First-principles data

LDA predicts that a sheet of ZnS2C2O6F6 in R-3 (2 layers) has an ionization energy of 8.10 eV.
revTPSS predicts that RbMgBi in P4/nmm has a directionally averaged hole effective mass (harmonic mean) of 0.419 m_e.
HSE06+D3(BJ) predicts that an Au-for-Hg substitution in HgO (mercury(II) oxide) in C2/c, #15 (1 out of 18) has a calculated largest energy gap near the Fermi level of 1.861 eV and a calculated HOMO-LUMO energy gap ΔEHL of 0.000 eV. Measurements on undoped HgO (Pnma) find a band gap of 1.9 eV (powder).
LDA gives YScIn4N6 in C2/m a directionally averaged hole effective mass (harmonic mean) of 0.444 m_e.